Computed values

Crystal	Space group	System	Method	Remark	Volume [Å³ per atom]	experimental value
In2Ni4Sb2Ti3Zr	#5	-	PET-OMat-S (machine-learned potential)	-	18.0	-
Ti8C2N3	C2/m	at 3 GPa	DFT (r2SCAN)	-	11.7	-
CoZnZr2	#123	-	rMS-RPBEl	not the ground state; doubtful	17.2	-
Co3Fe2Re3	#6	-	DFT (PBEsol)	-	12.0	-
SeSnTe4Zn4	#8	-	DFT (PBEsol)	-	28.9	-
Ag2SiTe3	Imm2	+1.5% uniaxial strain along [100]	DFT (PBEsol)	-	29.6	-
PbGe2SSe2	Imm2	-	DFT (r2SCAN)	-	25.0	-
CoTi7	#229	-	DFT (PBEsol)	-	15.3	-
Co4NbTi3	#166	-	PET-OMat-S (machine-learned potential)	-	13.5	-
Ag2CdSiSe3Te	Cm	at 1.5 GPa	MACE-MPA-0 (machine-learned potential)	-	27.1	-
HgSTe3Zn3	#160	(0001) biaxial strain, ε = -0.75%	DFT (PBEsol)	-	27.0	-
C2H9N11O8	C2/c	at 0.5 GPa	rVV10	-	9.0	C2H9N11O8 (C2/c) at ambient pressure: volume 9.38 Å³/atom (250 K, diffraction)
CoHg4Y5	#123	-	DFT (PBEsol)	-	23.3	-
CCaRu	#129	4.5 GPa	PET-OMat-S (machine-learned potential)	-	17.4	-
MoSSe3Te2W2	#1	P1 configuration, 46% heteroatomic pairs	r2SCAN+D3(BJ)	-	21.7	-
AgBC4N4	#215	3 GPa	WC	-	17.5	-
F6PbSr	#148	-	PET-MAD-S 1.6 (machine-learned potential)	-	22.3	F6PbSr (P42/mmc): volume 15.20 Å³/atom (diffraction)
InLaS2	#166	0.5 GPa	DFT (PBEsol)	-	27.3	-
Bi2CdO6	#162	7.5 GPa	MACE-MPA-0 (machine-learned potential)	-	13.8	Bi2CdO6 (P321) at ambient pressure: volume 13.93 Å³/atom (diffraction)
BaHfO6Pb2	#216	-	DFT (r2SCAN)	-	14.8	-
RbScO2	R-3m	-	SevenNet-l3i5+D3(BJ) (machine-learned potential)	-	14.7	RbScO2 (P63/mmc): volume 14.63 Å³/atom (diffraction)
BiCl6MnRb	#149	-	DFT (PBEsol)	-	31.7	-
Mn3Ni	Pm-3n	-	PET-OMat-S (machine-learned potential)	-	10.8	-
Bi3ClO4	#123	-	DFT (PBEsol)	-	17.1	Bi3ClO4 (C2/c): volume 18.66 Å³/atom (293 K, diffraction)